First-principles data

Compound, Space group, System, measured, Theory, Result
ordered In₀.₂₅Al₀.₇₅As, No. 160, -, -, MS2, calculated band gap 1.3 eV
PtNiCu₂Al₄, No. 47, +2% (001) biaxial strain, -, DFT-PBEsol, "density of states within about 0.2 eV of the Fermi level 0.243 states/eV per atom; energy relative to the unstrained cell 3.819 meV/atom; mean in-plane stress, positive in tension 2.508 GPa"
RuCuAl₂, No. 38, -, -, DFT-PBEsol, lattice constant a 3.027 Å; lattice constant b 5.953 Å; lattice constant c 17.42 Å; density 6.937 g/cm³; mean distance to the nearest neighbour 2.543 Å; shortest distance from Cu to its first shell of neighbours 2.575 Å
ordered Hf₀.₂₅Zr₀.₇₅O₂, No. 121, -0.8% (110) biaxial strain, -, PET-OMAD-S (machine-learned potential), volume 11 Å³ per atom
Ba₂HfPbO₆, No. 65, constrained to the Sr₂HfPbO₆ lattice, -, DFT (LDA), electron effective mass 0.23 electron masses
WMoPt₃Al₇, No. 149, "under biaxial strain of -4.5% in the (112̄0) plane, other dimensions fixed", -, DFT-PBE, calculated band gap 0.0 eV
Bi5SbTe9, -, "sheet, +1% biaxial strain in its plane", -, PBEsol+D3(BJ), hole mass (harmonic mean over directions) 1.394 m_e
BN, Fmm2, -1.2% biaxial strain in the (010) plane, "BN (hexagonal (layered), P63/mmc): smallest direct gap 6.42 eV (film, 300 K, photocurrent excitation spectroscopy)", HSE06@PBE, calculated smallest direct gap 6.013 eV